Simulation summary

formula & space group & system & theory & remark & result & experiment \\
\hline
trimanganese silicide & Fm-3m & +0.5% biaxial strain in the (001) plane & DFT (LDA) & - & calculated bandgap 0.00 eV & unstrained Mn3Si (Fm-3m): band gap 0 eV (metallic, no gap) \\
Ba2HfO4 & I4/mmm & at 15 GPa & DFT (PBEsol) & - & cell volume per atom 15.0 Å³/atom & - \\
InCo$_2$AsP & Fmm2 & on the lattice of MgCo2AsP & DFT (r2SCAN) & - & N(E) within ~0.2 eV of E$_F$ 0.695 states/eV per atom & - \\
V$_3$Mo$_4$ & I4/mmm & +1.5% biaxial strain in the (110) plane & PET-OMAD-S (machine-learned potential) & - & cell volume per atom 14.4 Å³/atom & - \\
Bi$_4$GeSe$_3$ & P2/c & - & DFT (r2SCAN) & - & ρ$_{calc}$ 8.524 g/cc; avg. NN distance r$_{NN}$ 2.943 Å; lattice parameter along the a axis 7.446 Å; lattice constant b 8.116 Å; c lattice constant 7.684 Å; β (conventional cell) 106.0 deg & - \\
C$_{10}$H$_6$S$_2$ & P-1 & - & r2SCAN+D3(BJ) & - & cell volume per atom 11.1 Å³/atom & volume 11.80 Å³/atom (298 K, diffraction) \\
AgBGeO$_4$ & I-4 & - & SCAN & doubtful: it includes the strain energy of another functional's geometry & ΔH$_f$ -1.73 eV/atom & - \\
MnNi2 & P21/m & +1.5% uniaxial strain along [100] & DFT (PBEsol) & - & magnetic moment per atom 0.00 μ_B/atom & - \\
Bi2Te3O10 & C2/c & -1.5% biaxial strain in the (001) plane & DFT (r2SCAN) & - & longest Bi bond length in the first coordination shell 2.571 Å; ε$_⊥$ (normal to the (001) plane) 0.759 % & - \\
CrCd$_3$ & Pm-3m & - & hybrid DFT (HSE06) & not the ground state; doubtful: it includes the strain energy of another functional's geometry & ΔH$_f$ 0.04 eV/atom & - \\
Bi$_2$Ge$_3$O$_9$ & P6$_3$/m & -3.6% biaxial strain in the (11-20) plane, other dimensions held & r2SCAN+D3(BJ) & - & calculated bandgap 3.62 eV & - \\
CsK$_2$RhO$_2$ & I4/mmm & - & DFT (LDA) & - & magnetic moment per atom 0.33 μ_B/atom & - \\
ZnInBiTe & R3m & - & r2SCAN+D3(BJ) & doubtful: it includes the strain energy of another functional's geometry & ΔH$_f$ -0.22 eV/atom & - \\
alpha-Zr & P63/mmc & - & DFT (r2SCAN) & - & cell volume per atom 23.5 Å³/atom & volume 23.28 Å³/atom (diffraction) \\
V4MoIr5 & P4/mmm & - & DFT (PBEsol) & - & cell volume per atom 13.7 Å³/atom & - \\
SrO$_6$Br$_2$ & C2/c & - & SevenNet-0 (machine-learned potential) & - & ΔH$_f$ -0.76 eV/atom & - \\
Rb$_2$CoF$_6$ & Fm-3m & -3.6% uniaxial strain along [001], other dimensions held & DFT (r2SCAN) & - & avg. NN distance r$_{NN}$ 2.096 Å; minimum distance from Rb to its nearest neighbors 2.958 Å; longest Rb bond length in the first coordination shell 3.006 Å & - \\
L12 uranium trialuminide & - & +2.25% uniaxial strain along [001], other dimensions held & DFT (PBEsol) & not the ground state & N(E) within ~0.2 eV of E$_F$ 1.458 states/eV per atom; degree of spin polarisation around E$_F$ 51.66 %; maximum local spin moment 1.792 μB; elastic strain energy 5.078 meV atom⁻¹; applied uniaxial stress (σ > 0 for tension) 3.696 GPa & - \\
LaMn2GeSi & I4mm & spins ferromagnetic & DFT (r2SCAN) & doubtful: it includes the strain energy of another functional's geometry & ΔH$_f$ -0.51 eV/atom & - \\
SrCu$_3$O$_4$ & Pm-3n & - & DFT (r2SCAN) & - & N(E) within ~0.4 eV of E$_F$ 0.409 states/eV per atom & - \\
CmPt$_2$ & Fd-3m & +1% uniaxial strain along [111] & DFT (r2SCAN) & - & N(E) within ~0.2 eV of E$_F$ 0.394 states/eV per atom; degree of spin polarisation around E$_F$ 21.57 %; maximum local spin moment 6.589 μB & - \\
C$_2$HgN$_2$Te$_2$ & C2/m & - & r2SCAN+D3(BJ) & - & ΔH$_f$ 0.45 eV/atom & - \\
MgNa$_2$SnTe$_4$ & I-4 & - & DFT (PBEsol) & doubtful & c lattice constant 10.44 Å & - \\
Ba$_2$WO$_5$ & Pnma & +1.5% biaxial strain in the (001) plane & SCAN+rVV10 & - & calculated bandgap 3.24 eV & unstrained Ba2WO5 (Pnma): band gap 3.9 eV (powder, UV-vis diffuse reflectance) \\